First-principles data

At the r2SCAN meta-GGA level, Hf$_{2}$N$_{4}$NbZr (Pmmm, no. 47) shows an energy of formation of -1.7 eV per atom. According to DFT (PBEsol), GeSe$_{6}$SiSn$_{2}$ (R3, no. 146) has an energy of formation of -0.2 eV per atom. According to optB88-vdW, AuTa (P4/nmm, no. 129) has an energy of formation of -0.1 eV per atom. At the DFT (PBEsol) level, CdZn2S3 (Cmc21) shows an energy of formation of -0.8 eV per atom. At the PET-OMAD-S (machine-learned potential) level, Si$_{4}$Ti$_{3}$W$_{3}$ (Amm2, no. 38) shows an energy of formation of -0.6 eV per atom. According to optB88-vdW, Pb$_{4}$S$_{3}$Se$_{2}$Zn (I4mm, no. 107) has an energy of formation of -0.6 eV per atom. At the DFT-LDA level, AuCdNNi$_{2}$ (P4/mmm, no. 123) (remark: doubtful: it includes the strain energy of another functional's geometry) shows an energy of formation of 0.1 eV per atom. According to SCAN, Ag$_{3}$AlGa$_{2}$Li$_{3}$Sc$_{3}$ (Imm2, no. 44) (remark: doubtful: it includes the strain energy of another functional's geometry) has an energy of formation of -0.5 eV per atom. At the r2SCAN meta-GGA level, Ca$_{3}$Pb$_{2}$Pd$_{6}$Sn (Immm, no. 71) shows an energy of formation of -0.6 eV per atom. At the SOGGA level, CHf$_{3}$N$_{3}$Ta (Pm-3m, no. 221) shows an energy of formation of -1.6 eV per atom. At the PET-OMat-S (machine-learned potential) level, Cd$_{3}$S$_{2}$Se$_{2}$Zn (R3m, no. 160) shows an energy of formation of -0.7 eV per atom. According to HSE06 hybrid DFT, AuBiOTe (Cmme, no. 67) has an energy of formation of -0.5 eV per atom. At the r2SCAN meta-GGA level, YScGa2N4 (C2/m) shows an energy of formation of -1.0 eV per atom. According to HSE06 hybrid DFT, Au$_{2}$BaGa$_{2}$ (I4/mmm, no. 139) has an energy of formation of -0.6 eV per atom. At the DFT-LDA level, Li2Cu3Ni3 (Fmmm) shows an energy of formation of 0.0 eV per atom. At the DFT-LDA level, Li2PbGeSe2S2 (Fmm2) shows an energy of formation of -0.8 eV per atom. According to r2SCAN meta-GGA, LaScOs (P4/nmm) has an energy of formation of -0.3 eV per atom. According to DFT (PBEsol), AlAs$_{2}$NSb$_{2}$ (P3m1, no. 156) has an energy of formation of 0.3 eV per atom. According to optB88-vdW, TiPt2S2Se4 (P3m1) (remark: doubtful: it includes the strain energy of another functional's geometry) has an energy of formation of -0.7 eV per atom. According to DFT (PBEsol), Al$_{3}$AsInP$_{2}$Sb (P1, no. 1) has an energy of formation of -0.3 eV per atom. According to OFR2, B2 CuPd has an energy of formation of -0.1 eV per atom. Experimentally, it has a formation enthalpy of -25.3 kJ/mol. According to DFT (PBEsol), CGa$_{2}$Re$_{2}$Y (P4/mmm, no. 123) has an energy of formation of -0.3 eV per atom. According to DFT-LDA, Al$_{2}$Ga$_{2}$InSb$_{5}$ (I-4m2, no. 119) has an energy of formation of -0.1 eV per atom. At the DFT (PBEsol) level, Sc4PSb3 (Cmmm) shows an energy of formation of -1.1 eV per atom.